DFT results

[HSE06] CuCrO2 (R-3m): mean atomic volume = 10.9 Å³ per atom [measured: volume = 10.91 Å³/atom (diffraction)]
[rVV10] SmRh2 (Fd-3m): mean atomic volume = 18.8 Å³ per atom [measured: volume = 17.61 Å³/atom (diffraction)]
[r²SCAN+rVV10] Mn₂BaAs₂ (I4/mmm): mean atomic volume = 22.9 Å³ per atom
[optB88-vdW] Ni2SiO4 (Fd-3m): mean atomic volume = 9.5 Å³ per atom [measured: volume = 9.30 Å³/atom (296 K, diffraction)]
[revPBE+D3] C16 Al₂Cu: mean atomic volume = 13.9 Å³ per atom [measured: volume = 14.96 Å³/atom (diffraction)]
[PBEsol] MgAl2O4 spinel (Fd-3m): mean atomic volume = 9.5 Å³ per atom [measured: volume = 9.45 Å³/atom (diffraction)]
[HSEsol] CoPS₃ (C2/m): mean atomic volume = 19.5 Å³ per atom
[RPBE] beta-ThSi₂: mean atomic volume = 20.8 Å³ per atom [measured: volume = 19.35 Å³/atom (diffraction)]
[PBEsol] FeCuSe₂ (P4̄2m): mean atomic volume = 19.7 Å³ per atom [measured: FeCuSe2 (P-42c): volume = 21.12 Å³/atom (diffraction)]
[r²SCAN+D4] pyrite-type RhSe₂: mean atomic volume = 18.2 Å³ per atom [measured: volume = 17.84 Å³/atom (diffraction)]
[PBEsol] Ni2MnGa (Fm-3m): mean atomic volume = 11.6 Å³ per atom
[optB86b-vdW] LaRh (Cmcm): mean atomic volume = 23.2 Å³ per atom
[r²SCAN+rVV10] ZrS₃ (P2₁/m): mean atomic volume = 20.9 Å³ per atom
[r²SCAN0] alpha-MoO3 (Pnma): mean atomic volume = 12.9 Å³ per atom [measured: volume = 12.69 Å³/atom (diffraction)]
[r²SCAN0] cubic Na₂S: mean atomic volume = 22.8 Å³ per atom [measured: volume = 23.39 Å³/atom (diffraction)]
[PBE0] Sn₃ZnCs₂Se₈ (P2₁2₁2₁) (remark: it relaxed far from the starting structure): mean atomic volume = 36.1 Å³ per atom [measured: volume = 32.44 Å³/atom (293 K, diffraction)]
[PBE+D3] 3R-InAgO₂: mean atomic volume = 14.9 Å³ per atom [measured: volume = 14.63 Å³/atom (diffraction)]
[LDA] InSb₂S₄Cl (C2/m): mean atomic volume = 22.8 Å³ per atom [measured: volume = 24.32 Å³/atom (293 K, diffraction)]
[HSE06] B1 SrS: mean atomic volume = 27.4 Å³ per atom [measured: volume = 27.26 Å³/atom (diffraction)]
[r²SCAN+D4] Heusler TiRu₂Si: mean atomic volume = 13.2 Å³ per atom
[r²SCAN+D4] fluorite-type CoSi₂: mean atomic volume = 12.4 Å³ per atom [measured: volume = 12.87 Å³/atom (diffraction)]
[vdW-DF-cx] C14 Cr₂Ti (P6₃/mmc): mean atomic volume = 13.0 Å³ per atom [measured: volume = 14.05 Å³/atom (diffraction)]
[rev-vdW-DF2] P2Se5 (P21/c): mean atomic volume = 25.8 Å³ per atom [measured: volume = 26.97 Å³/atom (295 K, diffraction)]
[RPBE] CdI2-type GeI₂ (P3̄m1) (remark: it relaxed far from the starting structure): mean atomic volume = 48.7 Å³ per atom [measured: GeI2 (P-6m2): volume = 32.94 Å³/atom (diffraction)]
[LAK] C15 ScIr2 (Fd-3m): mean atomic volume = 16.9 Å³ per atom [measured: volume = 16.53 Å³/atom (diffraction)]
[HSEsol] Ti2Ga (P63/mmc): mean atomic volume = 15.7 Å³ per atom [measured: volume = 16.15 Å³/atom (diffraction)]
[r2SCAN] orthorhombic CuTe: mean atomic volume = 24.0 Å³ per atom [measured: volume = 21.37 Å³/atom (diffraction)]
[r2SCAN] Al₄BaSe₇ (Pc): mean atomic volume = 26.8 Å³ per atom [measured: volume = 25.32 Å³/atom (93 K, diffraction)]
[vdW-DF-cx] LaB₆ (Pm3̄m): mean atomic volume = 10.2 Å³ per atom [measured: volume = 10.26 Å³/atom (diffraction)]
[revPBE] delafossite FeCuO₂ (R3̄m): mean atomic volume = 11.9 Å³ per atom [measured: volume = 11.41 Å³/atom (diffraction)]
[revTPSS] rutile GeO₂ (P4₂/mnm): mean atomic volume = 9.5 Å³ per atom [measured: volume = 9.26 Å³/atom (diffraction)]
[rev-vdW-DF2] CaC₂ (I4/mmm): mean atomic volume = 15.6 Å³ per atom [measured: CaC2 (P-1): volume = 16.32 Å³/atom (diffraction)]